First-principles data

PtTeBr2 in P21/m | r²SCAN+rVV10 | mean atomic volume 29 Å³ per atom
CrRh in P4/mmm | MS-PBEl | mean atomic volume 13 Å³ per atom
InBr₂Cl in C2 | r²SCAN+D3(BJ) | mean atomic volume 30 Å³ per atom
WPtAg in P4/nmm, -2.4% equibiaxial strain in (001) | r2SCAN meta-GGA | mean atomic volume 16 Å³ per atom
lutetium trifluoride (LuF₃) in P-3m1 | PET-MAD-S 1.6 (machine-learned potential) | mean atomic volume 14 Å³ per atom
VRu3 in P63/mmc | HSEsol+SOC | mean atomic volume 13 Å³ per atom
KH₂N in P2₁/m | WC | mean atomic volume 13 Å³ per atom [lab value: volume 13.86 Å³/atom (diffraction)]
wurtzite aluminum antimonide in P6₃mc | r2SCAN meta-GGA | mean atomic volume 29 Å³ per atom [lab value: AlSb (F-43m): volume 28.86 Å³/atom (diffraction)]